Computed values

Si3Ge2Sn (I-4m2, #119), -1.2% uniaxial strain along [001] by HSE → calculated band gap 0.7 eV
ScBiO3 (Cc, #9), +3% biaxial strain in the (001) plane, other dimensions held by LDA → calculated band gap 2.6 eV
AgGaI4 (I-4, #82), at 3 GPa by LDA → calculated band gap 1.9 eV
β-Si3N4 by HSE → calculated band gap 5.8 eV [measured: Si3N4 (amorphous): band gap = 5.0 eV (298 K)]
TaRuN2 (P321, #150) by SG4 → calculated band gap 0.0 eV
TaNb2Au3 (P4/mmm, #123) by HSE → calculated band gap 0.0 eV
Zr2Pt2Se7Te (P3m1, #156), +1.5% uniaxial strain along [1-100], other dimensions held by HSE06+D3(BJ) → calculated band gap 0.0 eV
Pb2Sb2O4BrCl (Amm2, #38), -1.6% uniaxial strain along [001] by sX-LDA → calculated band gap 2.5 eV
InSbS4 (P2/m, #10) by optPBE-vdW → calculated band gap 0.3 eV
CaLuSeS (R3m) by r2SCAN+SOC → calculated band gap 0.0 eV
GaNbO4 (C2/m, #12) by r2SCAN+rVV10 → calculated band gap 4.0 eV
Au2SnCuIn2 (C2, #5) by HSE → calculated band gap 0.0 eV
ZrTaTi2Ge2 (P4mm, #99) by WC → calculated band gap 0.0 eV
BiTeF (P63mc, #186), -2% biaxial strain in the (0001) plane by HSE → calculated band gap 2.2 eV
B1 ZnS by HISS → calculated band gap 1.1 eV [measured: ZnS (phase not stated): band gap = 3.7 eV (298 K)]
V4CP2N (P-3m1, #164) by LDA+SOC → calculated band gap 0.0 eV
Bi2GeO5 (Cmc21, #36), +3% biaxial strain in the (001) plane by HSE → calculated band gap 3.8 eV [measured: Bi2GeO5 (orthorhombic, Cmc21): optical gap = 3.35 eV (powder, nanostructure, from absorption edge near 370 nm, nanosheet microflowers, UV-vis diffuse reflectance)]
BeZnS2 (P-4m2, #115), at 6 GPa by HSE06+D3(BJ) → calculated band gap 3.9 eV
Cd2Hg2SSeTe2 (Cmm2, #35) by r²SCAN (remark: doubtful: the gap is so narrow that the bands may be crossed or inverted) → calculated band gap 0.1 eV
Cd3Hg3SeTe5 (Pmm2, #25) by GGA-PBEsol → calculated band gap 0.0 eV
MnFeNiGa (F-43m, #216) by HSE → calculated band gap 0.0 eV
La6Te4SO (C2/m, #12), at 4 GPa by HSE → calculated band gap 0.0 eV
AgCu2AsTe4 (I-42m), +1.6% biaxial strain in the (001) plane by GGA-PBEsol → calculated band gap 0.0 eV
SnO2 (P1, #1) by r²SCAN → calculated band gap 2.9 eV [measured: SnO2 (rutile, P42/mnm): band gap = 3.5 eV]
Ag2Ga2SSe3 (C2, #5), -0.8% biaxial strain in the (001) plane by HSE → calculated band gap 1.6 eV
TiSiO4 (Pnc2, #30) by HISS+SOC → calculated band gap 4.8 eV
hcp Fe (P63/mmc, #194) by TASK → calculated band gap 0.0 eV [measured: Fe (Im-3m): band gap = 0 eV (a metal, no gap)]
CsKNa2Se2 (P4mm, #99) by r2SCAN0 → calculated band gap 3.8 eV
Li3UO4 (I4/mmm) by r²SCAN → calculated band gap 1.2 eV
CrB4 (Immm, #71), +1.6% biaxial strain in the (001) plane, other dimensions held by r2SCAN+rVV10 → calculated band gap 0.0 eV
Mg2V2O7 (P-1, #2), -1% biaxial strain in the (010) plane by DD-r2SCANH → calculated band gap 5.5 eV
Cs2Li2TiTe4 (C222, #21) by DD-RSH-CAM → calculated band gap 2.7 eV